rigid-ion Morse (force field) run on Ruddlesden-Popper Sr2TiO4 [I4/mmm, no. 139], (001) in-plane biaxial strain of -1% finished: volume = 13.7 Å³ per atom [expt.: unstrained Sr2TiO4 (I4/mmm): volume 13.58 Å³/atom (diffraction)]
DFT (PBEsol) run on AgCuAl2 [P2/m, no. 10] finished: aggregate shear-wave velocity VS = 2.372 km/s, θD^el = 323.8 K
DFT (PBE) run on C54-TiSi2, external pressure of 6 GPa finished: density of states within about 0.2 eV of the Fermi energy = 0.362 states/eV per atom
DFT (PBEsol) run on zinc-blende BP [F-43m, no. 216], under uniaxial strain of -1.2% in the [111] direction finished: polycrystalline shear modulus in the Voigt-Reuss-Hill approximation = 165.4 GPa, E_Hill = 377.7 GPa, elastic strain energy = 2.194 meV per atom, tension-positive uniaxial stress = -5.054 GPa, Poisson's ratio (Voigt–Reuss–Hill average) = 0.141 [expt.: unstrained BP (F-43m): shear modulus 136 GPa, Young's modulus 324 GPa, Poisson's ratio 0.19]